Calculated properties

r2SCAN+U gives Cl$_4$MnRb (P2/c, no. 13) a cell volume per atom of 29.8 Å3/atom.
r2SCAN predicts that As$_2$Fe$_4$Mg (P4$_2$/mnm, no. 136) has a cell volume per atom of 14.8 Å3/atom.
r2SCAN gives F$_{11}$NaPdSn$_2$ (C2/m, no. 12) a cell volume per atom of 14.5 Å3/atom.
r2SCAN predicts that FeNbO$_6$Sr$_2$ (C2/m, no. 12) has a cell volume per atom of 12.5 Å3/atom.
PBE predicts that Cs4BiCl (I41/a) has a cell volume per atom of 62.7 Å3/atom.
PBE predicts that Ca$_2$Pb (Pnma, no. 62) has a cell volume per atom of 33.1 Å3/atom.
r2SCAN gives N$_3$Sr$_2$V (C2/c, no. 15) a cell volume per atom of 16.1 Å3/atom.
HSE06 gives LiCu2SbS4 (I-42m) a cell volume per atom of 20.4 Å3/atom.
r2SCAN predicts that AlCoH$_5$Li (P4/nmm, no. 129) has a cell volume per atom of 6.9 Å3/atom.
r2SCAN gives Ca2Cu6P5 (I4/mmm) a cell volume per atom of 15.0 Å3/atom.
r2SCAN gives CaGe$_2$Sc$_2$ (I4/mmm, no. 139) a cell volume per atom of 23.6 Å3/atom.
r2SCAN predicts that AuGaNa (P$\bar{6}$2m, no. 189) has a cell volume per atom of 19.6 Å3/atom.
r2SCAN gives InLiRuZr (F$\bar{4}$3m, no. 216) a cell volume per atom of 17.1 Å3/atom.
Measurements on NbPd3 (I4/mmm) find a volume of 15.01 Å³/atom (diffraction). r2SCAN gives alpha-NbPd$_3$ a cell volume per atom of 15.3 Å3/atom.
r2SCANh gives Cu2MgZrO4 (P2/m) a cell volume per atom of 12.6 Å3/atom.
PBE gives BaCuTe2 (P4/nmm) a cell volume per atom of 29.9 Å3/atom.
In the lab, Cl4FeRb (Pnma) shows a volume of 31.08 Å³/atom (293 K, diffraction). r2SCAN+U+rVV10 gives Cl$_4$FeRb (R$\bar{3}$m, no. 166) a cell volume per atom of 26.4 Å3/atom.
r2SCAN+rVV10 predicts that BeGeMnTe$_4$ (I$\bar{4}$, no. 82) has a cell volume per atom of 29.1 Å3/atom.
r2SCAN+rVV10 gives K$_2$P$_4$S$_{11}$ (C2, no. 5) a cell volume per atom of 24.3 Å3/atom.
PBE predicts that F$_5$YZn (I$\bar{4}$m2, no. 119) has a cell volume per atom of 18.4 Å3/atom.
r2SCAN predicts that Ga$_4$Pt$_3$Sn$_3$ (Im$\bar{3}$m, no. 229) has a cell volume per atom of 19.2 Å3/atom.
r2SCAN+rVV10 predicts that KNiO$_2$ (C2/m, no. 12) has a cell volume per atom of 11.5 Å3/atom.
r2SCAN+U gives CsF$_6$V$_2$ (Imma, no. 74) a cell volume per atom of 16.1 Å3/atom.
r2SCAN+rVV10 gives Sc3PS2Br2 (Immm) a cell volume per atom of 23.4 Å3/atom.
r2SCAN+U gives CrV5O6 (R-3m) a cell volume per atom of 10.7 Å3/atom.
r2SCAN+U gives CrO$_6$Sr$_2$W (P2$_1$/c, no. 14) a cell volume per atom of 12.1 Å3/atom.
r2SCAN predicts that Mn$_4$Pd (I4/mmm, no. 139) has a cell volume per atom of 14.8 Å3/atom.
Experimentally, BaBiCu (P63/mmc) has a volume of 30.43 Å³/atom (diffraction). r2SCAN predicts that BaBiCu (P6$_3$/mmc, no. 194) has a cell volume per atom of 30.9 Å3/atom.
r2SCAN gives Co$_{15}$Cu$_2$Y$_2$ (R$\bar{3}$m, no. 166) a cell volume per atom of 12.8 Å3/atom.
r2SCAN predicts that FLi$_5$O$_4$V (Cm, no. 8) has a cell volume per atom of 9.0 Å3/atom.
r2SCAN gives Sb$_2$Sr$_2$Zn (Pmmn, no. 59) a cell volume per atom of 32.2 Å3/atom.
Experiment gives Ba2NiTeO6 (R-3m) a volume of 13.87 Å³/atom (diffraction). r2SCAN+U predicts that Ba2NiTeO6 (P-3m1) has a cell volume per atom of 15.1 Å3/atom.